When Sn2ZrHf2Se10 [P-3m1] (+1% (0001) biaxial strain) is calculated with HSE06+D3, the volume is 26.5 Å³ per atom.
When In2Ga3As2Bi3 [Imm2] (+1.5% (001) biaxial strain) is calculated with DFT-PBEsol, the volume is 30.6 Å³ per atom.
When Ga2Cu3Au3 [Pmmm] is calculated with PET-OMat-S (machine-learned potential), the volume is 15.2 Å³ per atom.
We ran DFT-PBEsol on NiBaCl6 [R-3m] and found that its volume is 23.3 Å³ per atom.
When MgBa2N6Ge6O6 [R-3] is calculated with SevenNet-l3i5 (machine-learned potential), the volume is 16.1 Å³ per atom.
We ran PET-OMat-S (machine-learned potential) on Fe6Cu3PdNi2 [P4/mmm] (-2.25% biaxial strain in the (001) plane) and found that its volume is 11.8 Å³ per atom.
When SnPb3Se4 [C2/m] (pressure: 3 GPa) is calculated with DFT-r2SCAN, the volume is 27.5 Å³ per atom.
When AuFe4Ta [F-43m] is calculated with DFT-PBEsol, the volume is 12.5 Å³ per atom.
We ran SCAN on GaCo2Ta [P4/mmm] and found that its volume is 13.0 Å³ per atom. As measured, GaCo2Ta (Fm-3m) has a volume of 12.99 Å³/atom (diffraction).
We ran DFT-PBEsol on Mo2ZnO4 [Fd-3m] (-1.5% uniaxial strain along [110]) and found that its volume is 10.8 Å³ per atom.
We ran PET-MAD-S 1.6 (machine-learned potential) on Zn4AgCu3Hf4Mg4 [P-43m] and found that its volume is 16.6 Å³ per atom.
We ran DFT-HSE06 on VSi2 (vanadium disilicide) [I4/mmm] and found that its volume is 12.4 Å³ per atom. When VSi2 (P6422) is measured, the volume is 12.82 Å³/atom (diffraction).
When ordered Ta0.2Nb0.8Ru [P2/m] (under uniaxial strain of +2.4% in the [001] direction) is calculated with DFT-PBEsol, the volume is 15.6 Å³ per atom.
We ran DFT-r2SCAN on LaAg2AlPb [I4mm] (I4mm order with 100% unlike pairs) and found that its volume is 23.7 Å³ per atom.
When GeTiO3 [P4mm] is calculated with DFT-r2SCAN, the volume is 12.6 Å³ per atom.
When GaCu2CoSc4 [R-3m] is calculated with DFT-r2SCAN, the volume is 16.8 Å³ per atom.
We ran r2SCAN+SOC on GaIn2Mg3Ca3 [P-62m] and found that its volume is 26.3 Å³ per atom.
When CoFe2Ge [P4/mmm] is calculated with MACE-MPA-0 (machine-learned potential), the volume is 11.9 Å³ per atom.
We ran MACE-MPA-0 (machine-learned potential) on Rh2Y5O12 [C2/m] and found that its volume is 13.5 Å³ per atom.
We ran SevenNet-0 (machine-learned potential) on Ni3Co3Ir [R3m] and found that its volume is 11.7 Å³ per atom.
We ran r2SCAN+rVV10 on MoTi2Se2Te4 [P3m1] and found that its volume is 26.1 Å³ per atom.
We ran DFT-HSE06 on CoCaGe [P4/nmm] (pressure: 6 GPa) and found that its volume is 17.3 Å³ per atom.
When AgCuSc2O4 [C2/m] (pressure: 4.5 GPa) is calculated with DFT-r2SCAN, the volume is 12.9 Å³ per atom.
We ran DFT-r2SCAN on HgMg3S3Te [P3m1] and found that its volume is 26.0 Å³ per atom.